Computed values

| crystal | space group | case | functional | remark | result | experimental value |
|---|---|---|---|---|---|---|
| PbGeC2 | No. 115 | - | optB88-vdW | - | lowest ω_opt(Γ) (< 0 if imaginary) 129.7 cm⁻¹ | - |
| YScInN3 | No. 156 | - | DFT-PBEsol | - | average electron effective mass 0.46 m_0 | - |
| η2-AlCu | - | +3% uniaxial strain along [001] | EAM (force field) | - | average volume per atom 13.6 Å3/atom | unstrained AlCu (C2/m): volume 14.03 Å³/atom (diffraction) |
| TiMoS2Se2 | No. 156 | - | DFT-PBE | doubtful | electronic DOS in a window of about ±0.2 eV centered on the Fermi energy 0.214 states/eV per atom | - |
| LiGaS2 | No. 164 | +3% biaxial strain in the (0001) plane | GLLB-SC | - | calculated Eg 2.82 eV | unstrained LiGaS2 (orthorhombic Pna21): band gap 4.15 eV (single crystal, optical absorption) |
| Hf2NiCu | Amm2 | +0.8% biaxial strain in the (010) plane | DFT-PBEsol | - | lattice constant a 4.098 Å; lattice parameter b 3.191 Å; lattice parameter c 9.893 Å; mass per unit volume 12.30 g/cm^3; mean nearest-neighbour (NN) spacing 2.623 Å; min. Hf–1NN distance 2.675 Å | - |
| Ga3B2N5 | No. 119 | +3% shear strain between [001] and [110] | DFT-PBEsol | - | directionally averaged hole effective mass (harmonic mean) 0.516 m_0; strain energy Es 4.670 meV atom⁻¹; shear stress 5.587 GPa | - |
| zinc-blende GeC | No. 216 | - | DFT-PBEsol | - | arithmetic mean of the Voigt and Reuss shear moduli 151.2 GPa; isotropic Young's modulus in the Voigt–Reuss–Hill (VRH) scheme 357.1 GPa; C11 328.1 GPa; C12 115.6 GPa; C44 191.5 GPa | - |
| zinc-blende CdS | No. 216 | - | PBE+D3(BJ) | without LO-TO splitting | ω_max(Γ) 233 cm⁻¹ | CdS (F-43m): highest zone-centre phonon 246 cm⁻¹ (film, 4.1 nm, 100 K, in situ resonant Raman) |
| Si3GeN4SeO | P1 | - | PBE+D3(BJ) | - | calculated Eg 3.62 eV | - |
| PdAg4Cd2In | No. 166 | - | DFT-PBE | - | lattice constant a 4.724 Å; lattice parameter c 23.48 Å; mass per unit volume 9.634 g/cm^3; mean nearest-neighbour (NN) spacing 2.851 Å; min. Ag–1NN distance 2.807 Å; distance from Ag to its farthest first-shell neighbor 3.413 Å | - |
| RbYS2 | R-3m | +2% biaxial strain in the (11-20) plane, other dimensions held | GW (G₀W₀@PBE) | - | calculated smallest direct gap 4.365 eV | - |
| Ga5AlAs6 | No. 8 | - | revPBE | - | directionally averaged hole effective mass (harmonic mean) 0.069 m_0 | - |
| Li2S | No. 225 | on the lattice of Li2Se | r²SCAN+D3(BJ) | - | C44 25.36 GPa; VRH Poisson's ratio 0.083; vL (polycrystal) 6.449 km s⁻¹; isotropic aggregate VS 4.348 km s⁻¹; θD^el 543.9 K | - |
| kesterite-type Cu2ZnSnSe4 | - | -0.75% uniaxial strain along [001] | DFT-PBE | - | mean lateral strain ε_lat 0.285 % | - |
| BiSb3Se2Te4 | - | sheet | DFT-PBE | - | lattice constant a 4.255 Å; lattice parameter b 7.382 Å; mean nearest-neighbour (NN) spacing 3.002 Å; height difference Δz between the highest and lowest atoms 7.169 Å; min. Se–1NN distance 3.024 Å; distance from Se to its farthest first-shell neighbor 3.114 Å | - |
| PtPd2 | No. 69 | - | DFT-PBEsol | - | calculated Eg 0.00 eV | - |
| CaCdO2 | No. 123 | +3.6% biaxial strain in the (001) plane, other dimensions held | PET-OMAD-S (machine-learned potential) | - | lowest ω_opt(Γ) (< 0 if imaginary) 110.7 cm⁻¹ | - |
| 2H-TaS2 | No. 194 | - | LDA (VWN) | - | electronic DOS in a window of about ±0.2 eV centered on the Fermi energy 0.755 states/eV per atom | - |
| Ti | No. 225 | - | GFN1-xTB (tight binding) | - | bulk elastic modulus 152 GPa | Ti (hcp, P63/mmc): bulk modulus 107 GPa (polycrystal) |
| MgZn3O4 | No. 121 | +1.5% biaxial strain in the (100) plane | DFT-PBE | - | lattice parameter c 9.378 Å; mass per unit volume 4.756 g/cm^3; mean nearest-neighbour (NN) spacing 1.997 Å; min. O–1NN distance 1.989 Å; distance from O to its farthest first-shell neighbor 2.013 Å; ε⊥ (normal to the (100) plane) -2.262 % | - |
| Cs2Se | Pnma | started as Pnma | WC | doubtful: it includes the strain energy of another functional's geometry | formation energy -1.09 eV/atom | - |
| Mn2CoNiSb2 | No. 160 | at 6 GPa | PW91 | - | electronic DOS in a window of about ±0.2 eV centered on the Fermi energy 0.337 states/eV per atom; spin polarization P close to the Fermi level 98.01 %; largest local magnetic moment (spin contribution) 3.363 μB | - |
| Fe3CoNi8 | P2/m | - | MACE-MPA-0 (machine-learned potential) | - | arithmetic mean of the Voigt and Reuss shear moduli 101.2 GPa; isotropic Young's modulus in the Voigt–Reuss–Hill (VRH) scheme 260.9 GPa | - |